When a (100)-cut slab of ZrO2 (~7 Å thick, outermost O replaced by S) is calculated with r²SCAN, the ionization energy is 6.93 eV.
When a neutral Hf-on-Ti antisite (Hf_Ti) (site 1 of 2) in ZrTi2HfS8 (P2/m) (vs. pure elements, 24 atoms/cell) is calculated with LDA (remark: doubtful: it includes the strain energy of another functional's geometry), the formation energy is -0.82 eV.
We ran PET-OMat-S (machine-learned potential) on the (010) face of MoWGe2Si2 (Amm2) (4.6 Å thick layer) and found that its surface energy is 1.66 J/m².
When an atomically thin sheet of AsPTe3 (C2/m) (thickness of 2 layers) is calculated with optB86b-vdW, the electron affinity is 4.27 eV.
We ran PBE0@PBE on the (010) surface of SnGeO4 (P21/c) (9.4 Å film) and found that its electron affinity is 6.01 eV.
When a neutral Sb vacancy (next to 1 Al and 3 Ga) in GaAlSb2 (R3m) (28-atom cell, from the pure elements) is calculated with PBE+D3(BJ) (remark: doubtful: it includes the strain energy of another functional's geometry), the formation energy is 2.85 eV.
We ran PBEsol on wurtzite GaAs (P63mc) and found that its volume is 22.7 Å³ per atom. As measured, GaAs (F-43m) has a volume of 22.59 Å³/atom (diffraction).
When Ruddlesden-Popper Ba2SnO4 (I4/mmm) is calculated with r2SCAN+D3(BJ), the volume is 16.3 Å³ per atom. When it is measured, the volume is 16.17 Å³/atom (diffraction).